Formula & Symmetry & System & Theory & Remark & Highest zone-center phonon [cm⁻¹] & experimental value \\
\hline
MoSeTe & - & two-dimensional (2D) nanosheet, uniaxial ΔL/L_0 = +1.5% along the in-plane direction orthogonal to a shortest lattice vector & PET-OMat-S (machine-learned potential) & without LO-TO splitting & 314 & - \\
AgLaOS & P4/nmm, No. 129 & - & DFT-PBE & without LO-TO splitting & 441 & - \\
Li2PbNAs & P4/mmm & - & rSCAN & doubtful; without LO-TO splitting & 533 & - \\
ordered HgS0.6Se0.4 & R3m, No. 160 & - & Stillinger-Weber (force field) & without LO-TO splitting & 343 & - \\
YNaAsBr & P4/mmm, No. 123 & -1% biaxial strain parallel to (001) & DFT-PBEsol & without LO-TO splitting & 199 & - \\
HfSSe & P2_1/m, No. 11 & under uniaxial strain of +0.8% in the [001] direction & r2SCAN+rVV10 & without LO-TO splitting & 312 & - \\
Y2Sc3N5 & C2/m & - & MACE-MPA-0+D3(BJ) (machine-learned potential) & without LO-TO splitting & 571 & - \\
B2 TiRu & Pm-3m & - & DFT-PBEsol & without LO-TO splitting & 231 & - \\
InGa3P2Sb2 & R3m & - & SevenNet-0 (machine-learned potential) & without LO-TO splitting & 344 & - \\
Mg2SiO4 & P-3m1, No. 164 & -3% biaxial strain parallel to (10-10) & PET-OMat-S+D3(BJ) (machine-learned potential) & without LO-TO splitting & 1012 & unstrained Mg2SiO4 (spinel, Fd-3m): highest zone-centre phonon = 837 cm⁻¹ (powder, micro-Raman) \\
Mg3CdN2I2 & Cmm2 & - & PET-OMat-S (machine-learned potential) & without LO-TO splitting & 543 & - \\
α-MoB2 & P6/mmm & -1% biaxial strain in the (0001) plane & BLYP & without LO-TO splitting & 830 & - \\
ordered CdTe0.5Se0.5 & P-4m2, No. 115 & -4.5% biaxial strain parallel to (001) & CHGNet 0.3.0 (machine-learned potential) & without LO-TO splitting & 144 & - \\
rutile SnO2 & P42/mnm & +2% uniaxial strain along [001], other dimensions held & DFT-PBEsol & without LO-TO splitting & 712 & unstrained SnO2 (rutile, P42/mnm): highest zone-centre phonon = 782 cm⁻¹ (single crystal, B2g) \\
ordered In0.4Ga0.6P & R3m, No. 160 & under 6 GPa pressure & PET-OMAD-S (machine-learned potential) & without LO-TO splitting & 399 & - \\
BiSbSTe2 & - & two-dimensional (2D) nanosheet & DFT-PBE & without LO-TO splitting & 215 & - \\
CuPt-ordered InP0.5As0.5 & - & +2% biaxial strain parallel to (0001) & DFT-PBE & without LO-TO splitting & 284 & - \\
CdPdMgLi & F-43m, No. 216 & - & DFT-PBE & without LO-TO splitting & 338 & - \\
Al5Ga2InN8 & P-42m, No. 111 & - & PET-OMat-S (machine-learned potential) & without LO-TO splitting & 772 & - \\
TiGeC2 & P6_3mc, No. 186 & (0001) in-plane biaxial strain of +1.6%, no out-of-plane cell relaxation & PET-OMat-S+D3(BJ) (machine-learned potential) & without LO-TO splitting & 722 & - \\
NaCl-type SnSb & - & under uniaxial strain of +1% in the [001] direction & DFT-PBEsol & without LO-TO splitting & 91 & - \\
BiFe3O8 & R-3m, No. 166 & - & MACE-MPA-0 (machine-learned potential) & doubtful: it relaxed to a cell whose proportions differ from the given one's by over 8%; without LO-TO splitting & 498 & - \\
WSiC2 & P3m1, No. 156 & - & PET-MAD-S 1.6 (machine-learned potential) & without LO-TO splitting & 832 & - \\
PbMg4Si & R3m, No. 160 & - & MACE-MPA-0 (machine-learned potential) & without LO-TO splitting & 232 & - \\